{"compound": "Ca₂Zn₃Al", "space_group": "Cm", "method": "r²SCAN", "a-axis lattice constant [angstrom]": 10.52, "cell parameter along the b axis [angstrom]": 4.492, "unit cell dimension c [angstrom]": 7.334, "β angle of the conventional unit cell [degrees]": 132.9}
{"compound": "PdNiGe", "space_group": "P4/nmm", "system": "cadmium dopant on a germanium site (CdGe), substitution level 1/8", "method": "GGA-PBEsol", "a-axis lattice constant [angstrom]": 3.583, "unit cell dimension c [angstrom]": 6.324, "average nearest-neighbor distance at the 9-coordinate dopant site [angstrom]": 2.631, "change in average atomic volume [%]": 1.821}
{"compound": "Cs₂MnFeC₆N₆", "space_group": "I4/mmm", "system": "phosphorus dopant on a carbon site (PC), substitution level 1/12", "method": "GGA-PBEsol", "a-axis lattice constant [angstrom]": 7.080, "unit cell dimension c [angstrom]": 9.933, "average distance from the impurity site to its closest neighbour [angstrom]": 1.560, "change in average atomic volume [%]": 1.946}
{"compound": "Zr₃AlN", "space_group": "Cmcm", "measured": "a = 3.369, b = 11.498, c = 8.982 Å (single crystal, single-crystal X-ray diffraction, on the paper's own axes)", "method": "r²SCAN", "a-axis lattice constant [angstrom]": 3.372, "cell parameter along the b axis [angstrom]": 11.55, "unit cell dimension c [angstrom]": 8.987, "ρ [g/cm3]": 5.973, "average nearest-neighbor distance [angstrom]": 2.395, "minimum interatomic distance [angstrom]": 2.264}
{"compound": "Na₃VO₃S", "space_group": "R3c", "system": "niobium dopant on a vanadium site (Nb_V), substitution level 1/4", "method": "r²SCAN", "a-axis lattice constant [angstrom]": 8.582, "unit cell dimension c [angstrom]": 12.16, "average nearest-neighbor distance at the 3-coordinate dopant site [angstrom]": 1.830, "change in average atomic volume [%]": 2.145}
{"compound": "KBa₂BiO", "space_group": "P2/m", "system": "sulfur dopant on an oxygen site (SO), substitution level 1/6", "method": "r²SCAN", "a-axis lattice constant [angstrom]": 5.377, "cell parameter along the b axis [angstrom]": 5.544, "unit cell dimension c [angstrom]": 5.535, "average nearest-neighbor distance at the 6-coordinate dopant site [angstrom]": 2.949, "change in average atomic volume [%]": 4.755}
{"compound": "HgAsP", "space_group": "R3m", "system": "antimony dopant on a phosphorus site (SbP), substitution level 1/16", "method": "GGA-PBEsol", "a-axis lattice constant [angstrom]": 3.424, "unit cell dimension c [angstrom]": 21.06, "average nearest-neighbor distance at the 3-coordinate dopant site [angstrom]": 2.706, "change in average atomic volume [%]": -1.420}
{"compound": "HgZnSSe", "space_group": "P2221", "system": "Al substituting for Hg, 1 in 8", "method": "r²SCAN", "a-axis lattice constant [angstrom]": 5.750, "cell parameter along the b axis [angstrom]": 5.830, "unit cell dimension c [angstrom]": 5.753, "average nearest-neighbor distance at the 4-coordinate dopant site [angstrom]": 2.363, "change in average atomic volume [%]": -0.402}
{"compound": "CsAc2F7", "space_group": "Cmmm", "method": "HSE", "a-axis lattice constant [angstrom]": 7.812, "cell parameter along the b axis [angstrom]": 12.54, "unit cell dimension c [angstrom]": 4.822, "ρ [g/cm3]": 5.062, "average nearest-neighbor distance [angstrom]": 2.546, "minimum interatomic distance [angstrom]": 2.423}
{"compound": "CdZn4S3Te2", "space_group": "Imm2", "method": "r²SCAN", "a-axis lattice constant [angstrom]": 4.068, "cell parameter along the b axis [angstrom]": 4.105, "unit cell dimension c [angstrom]": 28.81, "ρ [g/cm3]": 5.006, "average nearest-neighbor distance [angstrom]": 2.445, "minimum interatomic distance [angstrom]": 2.379}
{"compound": "antiperovskite Cr₃PtN", "system": "tin dopant on a platinum site (SnPt), dopant: Sn, 14.3%", "method": "GGA-PBEsol", "remark": "doubtful", "a-axis lattice constant [angstrom]": 3.808, "average nearest-neighbor distance at the 12-coordinate dopant site [angstrom]": 2.800, "change in average atomic volume [%]": 1.559}
{"compound": "Ti4Mo3Al9", "space_group": "P4/mmm", "method": "r²SCAN", "a-axis lattice constant [angstrom]": 5.520, "unit cell dimension c [angstrom]": 8.124}